{"compound": "TiIrO4", "space_group": "P2_1/c", "method": "PBEsol", "cell volume per atom [Å³ per atom]": 9.6}
{"compound": "Hf2MnAs2", "space_group": "Cm", "method": "SevenNet-l3i5 (machine-learned potential)", "S-wave velocity of the polycrystalline material [km/s]": 1.821, "ΘD (elastic) [K]": 233.4}
{"compound": "HfSSe", "space_group": "Cm", "method": "PBE+D3(BJ)", "mean layer spacing [Å]": 5.957}
{"compound": "NaKCl2", "space_group": "P4/mmm", "method": "r2SCAN", "a-axis length [Å]": 4.251, "c-axis length [Å]": 5.999}
{"compound": "rock-salt titanium nitride", "space_group": "Fm-3m", "system": "Sn substitutional on Ti (Sn_{Ti}), 1 in every 16 substituted", "method": "PBEsol", "electronic density of states near the Fermi level (within about 0.4 eV) [states/eV per atom]": 0.385}
{"compound": "Co2PtPd(110) surface", "space_group": "Pmmm", "system": "thickness t = 6.5 Å", "method": "PBE", "magnetization M [Bohr magnetons per atom]": 1.20}
{"compound": "Sc4Se3Te3", "system": "neutral missing Se atom (v_{Se}) (6-fold site) in a sheet, 20-site supercell", "method": "HSE06", "computed energy gap between occupied and unoccupied states [eV]": 0.739}
{"compound": "WMoTe4", "system": "2D slab", "method": "LAK", "remark": "doubtful: it includes the strain energy of another functional's geometry", "formation energy [eV per atom]": -0.08}
{"compound": "Zr3Al(111) surface", "space_group": "Pm-3m", "system": "thickness t = 7.6 Å", "method": "PBEsol", "remark": "doubtful: it includes the strain energy of another functional's geometry", "surface energy per unit area [J/m2]": 1.89}
{"compound": "InFe3O6", "space_group": "R3", "system": "neutral missing O atom (v_{O}) (site 2 of 2), 40-site supercell", "method": "PBE+U", "net spin magnetic moment per cell [μB]": 20, "maximum local spin moment [μB]": 4.168}
{"compound": "BiSbTe3", "space_group": "P2_1/m", "system": "2D slab, layer count 1", "method": "LDA", "valence band maximum below the vacuum level [eV]": 5.40}
{"compound": "SnSiO4", "space_group": "Cmmm", "system": "(010) surface, 12.9 Å film", "method": "MACE-MPA-0 (machine-learned potential)", "surface energy per unit area [J/m2]": 1.08}
{"compound": "Si4C3Ge", "space_group": "Cm", "system": "(010) surface, 6.4 Å film", "method": "PBEsol", "valence band maximum below the vacuum level [eV]": 5.01}
{"compound": "La3LuO6", "space_group": "P3m1", "method": "HSE06@PBE", "computed band gap [eV]": 5.84}
{"compound": "rutile tin dioxide(001) surface", "system": "thickness t = 4.8 Å", "method": "PBEsol", "valence band maximum below the vacuum level [eV]": 6.24, "lab value": "SnO2 (rutile, P42/mnm): ionisation energy = 8.5 eV"}
{"compound": "CuInPI", "space_group": "I212121", "system": "neutral P vacancy, 32-atom cell", "method": "PBEsol", "average nearest-neighbor outward relaxation at the defect site [Å]": -0.089, "displacement d_max of the most displaced host atom [Å]": 1.089}